rock-salt PbTe | HSE06 hybrid DFT | calculated minimum direct energy gap: 1.15 eV; vs experimental value: smallest direct gap 0.32 eV (rocksalt, 300 K)
LiAlGeSe4 in I-4, #82 | HSE06 hybrid DFT | calculated minimum direct energy gap: 3.15 eV
LiAu2Cl3 in C222_1, #20 | HSE06 hybrid DFT | calculated minimum direct energy gap: 3.36 eV | D_calc: 5.13 g/cm3 | signed distance to the hull of all other phases (positive above): 25 meV per atom
Na2CoTiO4 in P2/c, #13 | r2SCAN+U | calculated minimum direct energy gap: 2.77 eV
Li2LuYTe4 in P-3m1 | HSE06 hybrid DFT | calculated minimum direct energy gap: 2.50 eV
defect chalcopyrite CdGa2S4 | r2SCAN meta-GGA | calculated minimum direct energy gap: 2.72 eV; vs experimental value: smallest direct gap 3.44 eV (optical absorption)
Li2FeS2 in P2/m, #10 | DFT (PBE) | calculated minimum direct energy gap: 0.27 eV
Ba2MnVO6 in I4/mmm, #139 | r2SCAN+U | calculated minimum direct energy gap: 1.11 eV
NaMgN in P4/nmm, #129 | HSE06 hybrid DFT | calculated minimum direct energy gap: 1.91 eV
RbBiF4 in P-3m1 | HSE06 hybrid DFT | calculated minimum direct energy gap: 6.16 eV | D_calc: 5.50 g/cm3 | signed distance to the hull of all other phases (positive above): 20 meV per atom; vs experimental value: RbBiF4 (Fm-3m): density 6.3 g/cm³
elpasolite Cs2LiLaCl6 in Fm-3m, #225 | r2SCAN+rVV10 | calculated minimum direct energy gap: 5.23 eV
ordered Mg0.5Hg0.5Te in P-4m2, #115 | HSE06 hybrid DFT | calculated minimum direct energy gap: 1.37 eV | D_calc: 5.77 g/cm3
BaI2 in P-3m1, #164 | rev-vdW-DF2 | calculated minimum direct energy gap: 3.73 eV
AcBr3 in P6_3/m, #176 | r2SCAN+rVV10 | calculated minimum direct energy gap: 4.55 eV
NaTl2BiF6 in C2/m, #12 | HSE06 hybrid DFT | calculated minimum direct energy gap: 5.28 eV
K2CeCu2S4 in C2/m, #12 | HSE06 hybrid DFT | calculated minimum direct energy gap: 1.50 eV
half-Heusler YPtSb | HSE06 hybrid DFT | calculated minimum direct energy gap: 0.89 eV; vs experimental value: band gap 0.16 eV (high-temperature resistivity)
Li2WO4 in Fmm2, #42 | HSE06 hybrid DFT | calculated minimum direct energy gap: 4.36 eV | D_calc: 5.82 g/cm3 | signed distance to the hull of all other phases (positive above): 71 meV per atom
NbS2Br2 in C2/m, #12 | HSE06 hybrid DFT | calculated minimum direct energy gap: 2.35 eV
Tl2Ag2ZrS4 in C222, #21 | HSE06 hybrid DFT | calculated minimum direct energy gap: 2.80 eV
Na6Mn5Te8 in C2, #5 | r2SCAN meta-GGA | calculated minimum direct energy gap: 2.11 eV
Sc3AsS3 in Pc, #7 | HSE06 hybrid DFT | calculated minimum direct energy gap: 0.84 eV
RbSc(CN2)2 in R-3m, #166 | HSE06 hybrid DFT | calculated minimum direct energy gap: 4.09 eV
FeVO3 in Cmcm, #63 | r2SCAN+U | calculated minimum direct energy gap: 2.25 eV
NaTl2VSe4 in I-4, #82 | HSE06 hybrid DFT | calculated minimum direct energy gap: 2.04 eV
RbBBrF3 in C2/m, #12 | r2SCAN+rVV10 | calculated minimum direct energy gap: 6.02 eV
YScO3 in C2/m, #12 | r2SCAN meta-GGA | calculated minimum direct energy gap: 5.03 eV
PdPtI8 in I41 | HSE06 hybrid DFT | calculated minimum direct energy gap: 0.99 eV
Na5InO4 in P-42m, #111 | HSE06 hybrid DFT | calculated minimum direct energy gap: 3.07 eV
LiLuTeSe in R3m | HSE06 hybrid DFT | calculated minimum direct energy gap: 3.13 eV | D_calc: 6.47 g/cm3 | signed distance to the hull of all other phases (positive above): 23 meV per atom
TlBr2 in I-42m | HSE06 hybrid DFT | calculated minimum direct energy gap: 2.87 eV
NiCr2O4 in Imma, #74 | r2SCAN+U | calculated minimum direct energy gap: 2.09 eV; vs experimental value: NiCr2O4 (spinel, Fd-3m): optical gap 1.8 eV (ceramic, 298 K, UV-Vis absorption)